Computed values

crystal	space group	system	functional	remark	result	measured
GaAl2BAs4	P3m1	-	r2SCAN50	-	calculated smallest direct gap 2.908 eV	-
rhombohedral PtN2O2	R-3m	-	rVV10	doubtful: it relaxed to a cell whose proportions differ from the given one's by over 8%	calculated smallest direct gap 2.043 eV	-
tetragonal ordered Mg0.4Zn0.6Te	I-4m2	+1.5% axial strain in the [110] direction	HSE06	-	calculated smallest direct gap 2.424 eV	-
NaCa2BiO	P4/mmm	-	r²SCAN	-	calculated smallest direct gap 0.993 eV	-
tetragonal Ag2CdGeTe4	I-42m	-	HSE06	-	calculated smallest direct gap 0.530 eV	-
orthorhombic BeZnS2	Pmc2_1	-	HSE06	-	calculated smallest direct gap 4.447 eV	-
rhombohedral NaAg2InCl6	R3	-4.5% biaxial strain in (0001), no Poisson relaxation	PBEsol	-	calculated smallest direct gap 1.711 eV	-
rhombohedral CaAl2B2O7	R32	-	HSE06	-	calculated smallest direct gap 6.520 eV	-
Ca2Ta2O7	Fd-3m	-1.5% uniaxial strain along [111]	HSE06	-	calculated smallest direct gap 3.751 eV; energy relative to the unstrained cell 2.836 meV/atom; uniaxial stress, positive in tension -4.431 GPa	-
Ruddlesden-Popper Ba2ZrO4	-	+2% axial strain in the [100] direction	DD-RSH-CAM	-	calculated smallest direct gap 5.972 eV	-
rhombohedral In3GaSe2S2	R3m	+3% axial strain in the [11-20] direction	HSE06+D3(BJ)	-	calculated smallest direct gap 1.263 eV; energy relative to the unstrained cell 5.019 meV/atom; uniaxial stress, positive in tension 2.063 GPa	-
cubic Rb2NaAlCl6	Fm-3m	-	HSEsol	-	calculated smallest direct gap 5.518 eV; median energy of the optical transitions 11.40 eV	-
orthorhombic MgZn2O3	Cmc2_1	-	HSE06	-	calculated smallest direct gap 3.145 eV	MgZn2O3 (alloy, P63mc): band gap = 3.99 eV (film, optical transmission)
tetragonal In2SrF4	I4/mmm	-	HSE06	-	calculated smallest direct gap 3.122 eV	-
triclinic Cs3RbAs4H4	P1	at a pressure of 1 GPa	r²SCAN	-	calculated smallest direct gap 0.881 eV	-
monoclinic MgCd2SeTe2	Cm	at a pressure of 8 GPa	HSE06	-	calculated smallest direct gap 2.370 eV	-
monoclinic SrZnP	C2/m	keeping the CaZnP lattice	r2SCAN0	-	calculated smallest direct gap 1.973 eV	-
monoclinic AlGa3Se4Te2	Cm	-	HSE06	-	calculated smallest direct gap 1.817 eV	-
rhombohedral GeBi2Te4	R-3m	-1.2% axial strain in the [1-100] direction	HSE06	-	calculated smallest direct gap 1.056 eV	unstrained GeBi2Te4 (R-3m): band gap = 0.2 eV
tetragonal MgCu2GeTe4	I-42m	+3% (001) biaxial strain	HSE06	-	calculated smallest direct gap 0.837 eV; energy relative to the unstrained cell 8.440 meV/atom; mean in-plane stress, positive in tension 1.601 GPa	-
Cs2Li4Br5Cl	I-42m	at 0.5 GPa	r2SCAN0	-	calculated smallest direct gap 7.034 eV	-
monoclinic Cd3SSeTe	Cm	-	HSE06	-	calculated smallest direct gap 1.347 eV	-
monoclinic Y2C3N6	C2/m	-1.5% (001) biaxial strain	HSE06	-	calculated smallest direct gap 3.761 eV; energy relative to the unstrained cell 3.118 meV/atom; mean in-plane stress, positive in tension -2.681 GPa	-
cubic Sc2Hf2O7	Fd-3m	-	r2SCAN+D3(BJ)	-	calculated smallest direct gap 2.622 eV	-